First-principles data

We ran r2SCAN meta-GGA on V$_{2}$CrBaO$_{8}$ [P$\bar{3}$m1] and found that its net magnetization is 0.2 Bohr magnetons per atom.

We ran optPBE-vdW on Mo$_{4}$Co$_{2}$Ta$_{3}$ [P$\bar{3}$m1] and found that its net magnetization is 0.4 Bohr magnetons per atom.

When Co$_{3}$NbGe$_{2}$ [P4/mmm] is calculated with GAM, the net magnetization is 0.3 Bohr magnetons per atom.

We ran DFT-LDA on Ag$_{3}$Ti$_{2}$ [I4/mmm] and found that its net magnetization is 0.2 Bohr magnetons per atom.

We ran r2SCAN meta-GGA on Co$_{2}$IrGeSi$_{2}$ [Amm2] and found that its net magnetization is 0.4 Bohr magnetons per atom.

When GaCo$_{2}$Ir$_{2}$Mn$_{2}$Si [P$\bar{4}$m2] (+1.5% (001) biaxial strain, out-of-plane dimension fixed) is calculated with DFT (PBEsol), the net magnetization is 1.1 Bohr magnetons per atom.

We ran r2SCAN meta-GGA on Mn$_{2}$CaO$_{5}$ [Pmmn] and found that its net magnetization is 0.0 Bohr magnetons per atom.

When Ni$_{2}$Pt$_{3}$Fe$_{2}$ [Cm] is calculated with r2SCAN meta-GGA, the net magnetization is 1.2 Bohr magnetons per atom.

When MnZnSnAgSe$_{4}$ [C2] (up-up-down spin configuration) is calculated with HSE06 hybrid DFT, the net magnetization is 0.2 Bohr magnetons per atom.

When Cu$_{7}$Fe [Fm$\bar{3}$m] (at the lattice parameters of FeIr$_{7}$) is calculated with BEEF-vdW, the net magnetization is 0.4 Bohr magnetons per atom.

We ran LAK on SnNiLa$_{2}$O$_{6}$ [P4/mmm] and found that its net magnetization is 0.2 Bohr magnetons per atom.

We ran HISS on Al$_{2}$Pu [P6/mmm] (remark: not the ground state) and found that its net magnetization is 1.7 Bohr magnetons per atom.

We ran DFT-LDA on Sr3Cr2O8 [R-3m] (+1.5% uniaxial strain along [0001]) and found that its net magnetization is 0.2 Bohr magnetons per atom. In the lab, unstrained Sr3Cr2O8 (monoclinic, orbitally ordered, C2/c) shows a saturation moment per atom of 0.1515 μB (single crystal, in a saturating field, 1.5 K, pulsed high-field magnetisation).

When NiPtFe$_{3}$Mn [Pmm2] (under 5 GPa pressure) is calculated with HSE12, the net magnetization is 2.4 Bohr magnetons per atom.

When ZnIrFe$_{2}$ [Cmmm] (up-up-down spin configuration) is calculated with LDA (VWN), the net magnetization is 0.4 Bohr magnetons per atom.

When SnMnSe$_{4}$ [P2/m] (magnetic ordering: 90° spiral) is calculated with r²SCAN+rVV10, the net magnetization is 0.0 Bohr magnetons per atom.

When CoFe$_{2}$ [P$\bar{3}$m1] is calculated with PBEsol+SOC, the net magnetization is 2.3 Bohr magnetons per atom.

We ran HSEsol on Ni$_{4}$Pt$_{4}$RuFe [P4mm] (+0.75% isotropic strain within the (110) plane) and found that its net magnetization is 0.8 Bohr magnetons per atom.

When NiRh$_{5}$ [Cmmm] (at the lattice parameters of Rh$_{5}$Pt) is calculated with BEEF-vdW, the net magnetization is 0.4 Bohr magnetons per atom.

When C12H20CoN2O12 [C2/m] (at 0.5 GPa) is calculated with HSE06 hybrid DFT, the net magnetization is 0.1 Bohr magnetons per atom.

When Ni$_{5}$La [P6/mmm] (at the lattice parameters of PuNi$_{5}$) is calculated with DFT-LDA, the net magnetization is 0.0 Bohr magnetons per atom.

We ran DFT (PBEsol) on LaFeSnN [P4/nmm] (spins alternating (001) planes) and found that its net magnetization is 0.0 Bohr magnetons per atom.

We ran AM05 on Rh2AgCu3 [P4/mmm] and found that its net magnetization is 0.2 Bohr magnetons per atom.

When Rh3Co4Ru [Cm] is calculated with DFT (PBEsol), the net magnetization is 0.7 Bohr magnetons per atom.

We ran DFT-LDA on Ti2Fe2In [P4/mbm] and found that its net magnetization is 0.5 Bohr magnetons per atom.

When Ir$_{3}$Co$_{5}$Rh [Imm2] is calculated with DFT (PBEsol) (remark: doubtful), the net magnetization is 0.1 Bohr magnetons per atom.

When SnErO [P4/nmm] is calculated with r2SCAN meta-GGA, the net magnetization is 1.0 Bohr magnetons per atom.

We ran r²SCAN+D3(BJ) on CdVBr$_{4}$ [C2/m] (magnetic configuration: parallel) and found that its net magnetization is 0.5 Bohr magnetons per atom.

When C$_{18}$H$_{19}$F$_{2}$FeN$_{6}$O$_{3}$S$_{2}$ [Cc] is calculated with r²SCAN+rVV10 (remark: doubtful: the run may have ended in a false, metastable or unconverged electronic or spin state), the net magnetization is 0.1 Bohr magnetons per atom.

When SnCuGeO$_{5}$ [C2/c] is calculated with DFT (PBEsol), the net magnetization is 0.1 Bohr magnetons per atom.

When MnCdSe$_{2}$ [Cm] (-1.6% isotropic strain within the (001) plane) is calculated with r2SCAN meta-GGA, the net magnetization is 0.0 Bohr magnetons per atom.

We ran MS-B86bl on Au$_{3}$Mo [I4/mmm] and found that its net magnetization is 0.3 Bohr magnetons per atom.